Computed values

Task: estimate the HSE06 result for MgCd2Hg2Se5 [C2221].
Answer: E − E(I-4m2 ordering) 1.549 meV per atom

Task: estimate the BEEF-vdW result for Hg3Mg5S7Se [P3m1] (remark: doubtful: it includes the strain energy of another functional's geometry).
Answer: formation enthalpy -0.93 eV per atom

Q: What does PET-MAD-S 1.6 (machine-learned potential) give for BeAg2PbTe4 (beryllium silver lead telluride) [Ama2]?
A: The B_0 is 41 GPa.

Task: estimate the HSE06 result for ZrVSi2O7 [C2] (spins alternating (001) planes).
Answer: largest on-site spin moment 2.663 μB

Q: What does LDA give for ZnCoSe2 [P-4m2] (remark: not the ground state)?
A: The net magnetic moment μ is 0.64 μB/atom.

Q: What does HSE06 give for Ni3AuSn2 intermetallic [P3m1] (remark: doubtful: it includes the strain energy of another functional's geometry)?
A: The energy difference ΔE with respect to the P6/mmm arrangement having 67% dissimilar-atom pairs is -26.59 meV per atom.

Task: estimate the LDA result for FeNi5Au2N2 (iron nickel gold nitride) [I4/mmm].
Answer: net magnetic moment μ 0.37 μB/atom

Task: estimate the r²SCAN result for V5Co intermetallic [Cmmm] (+0.75% biaxial strain in the (001) plane).
Answer: average DOS within approximately ±0.2 eV of the Fermi level 0.879 states/eV per atom, elastic strain energy 0.935 meV per atom and average in-plane stress (tensile positive) 1.703 GPa

Task: estimate the PBEsol result for Ga2AlAs3 (gallium aluminum arsenide) [I-4m2] (+1.2% biaxial strain in the (001) plane).
Answer: average volume per atom 23.1 Å³/atom

Q: What does rev-vdW-DF2 give for Sc2S2Se [R-3m]?
A: The average volume per atom is 22.2 Å³/atom.

Q: What does SevenNet-l3i5 (machine-learned potential) give for KLuFeCl6 (potassium lutetium iron chloride) [P312]?
A: The lowest optical-branch frequency at the BZ center (negative for an imaginary mode) is 40.66 cm⁻¹.

In the lab, LiCrTe2 (P-3m1) shows an ordered moment of 3.09 μB (for Cr, 1.8 K, neutron powder diffraction).
Q: What does r²SCAN give for LiCrTe2 (lithium chromium telluride) [R-3m]?
A: The largest on-site spin moment is 3.308 μB.

Q: What does optB88-vdW give for BiO2 (bismuth oxide) [C2/c] (+3% biaxial strain in the (100) plane, other dimensions held) (remark: doubtful)?
A: The m_h* (harmonic average over directions) is 1.717 m0.

Task: estimate the r²SCAN result for TiSi4C5 [R3m] (-1% uniaxial strain along [1-100]).
Answer: m_h* (harmonic average over directions) 0.825 m0, elastic strain energy 1.465 meV per atom and uniaxial stress (+ tensile, − compressive) -4.182 GPa

In experiments on NbO2 (tetragonal, I41/a), the shear modulus is 97.7 GPa (298 K, Hill average from single-crystal constants, ultrasonic pulse), the Poisson's ratio is 0.319 (296 K, Hill average from single-crystal constants, ultrasonic pulse) and the longitudinal speed of sound is 7.832 km/s (296 K, Hill average from single-crystal constants, ultrasonic pulse).
Task: estimate the r²SCAN result for NbO2 (niobium oxide) [C2/m].
Answer: average DOS within approximately ±0.4 eV of the Fermi level 0.266 states/eV per atom, Voigt–Reuss–Hill shear modulus 59.40 GPa, aggregate Young's modulus Y (VRH) 160.8 GPa, relative energy vs. the I41/a polymorph 43.73 meV per atom, ν (Hill average) 0.353 and longitudinal wave velocity of the polycrystalline aggregate 7.159 km/s

Task: estimate the PBEsol result for BaPtGe (barium platinum germanide) [P2_13] (-3% biaxial strain in the (001) plane, other dimensions held).
Answer: average DOS within approximately ±0.4 eV of the Fermi level 0.283 states/eV per atom, elastic strain energy 25.53 meV per atom and average in-plane stress (tensile positive) -5.607 GPa

Task: estimate the HSE06+D3(BJ) result for CrIrTe (chromium iridium telluride) [Cmcm] (remark: without LO-TO splitting).
Answer: maximum zone-center phonon frequency (no LO-TO splitting) 377 cm⁻¹

Q: What does WC give for Hf4C2AsSe [P-6m2] (-0.75% biaxial strain in the (0001) plane)?
A: The average DOS within approximately ±0.2 eV of the Fermi level is 0.311 states/eV per atom.

Q: What does r²SCAN give for La2PtAs2 [P63/mmc] (+3% biaxial strain in the (0001) plane, other dimensions held)?
A: The average DOS within approximately ±0.2 eV of the Fermi level is 0.072 states/eV per atom, the elastic strain energy is 31.59 meV per atom and the average in-plane stress (tensile positive) is 6.239 GPa.

Q: What does HSE06+D3 give for C2Cl4N3P [Cmcm] (-0.75% biaxial strain in the (010) plane)?
A: The d_max from C to its first coordination shell is 1.332 angstrom and the ε_⊥ (normal to the (010) plane) is 0.475 %.

Task: estimate the GFN1-xTB (tight binding) result for Ga3Al2As5 (gallium aluminum arsenide) [I-4m2] (+1.5% uniaxial strain along [100]).
Answer: average volume per atom 23.2 Å³/atom

Task: estimate the LDA+U result for AgNaVF6 (silver sodium vanadium fluoride) [F-43m].
Answer: net magnetic moment μ 0.11 μB/atom

Q: What does PBEsol give for β-brass (CuZn) [Pm-3m] (-0.75% biaxial strain in the (111) plane)?
A: The average DOS within approximately ±0.2 eV of the Fermi level is 0.242 states/eV per atom, the average electron speed at the Fermi level is 12.97 10⁵ m/s, the elastic strain energy is 1.197 meV per atom and the average in-plane stress (tensile positive) is -2.153 GPa.

Task: estimate the PBEsol result for HfTiNi2Si2 (hafnium titanium nickel silicide) [R3m] (-1% biaxial strain in the (0001) plane).
Answer: average volume per atom 14.6 Å³/atom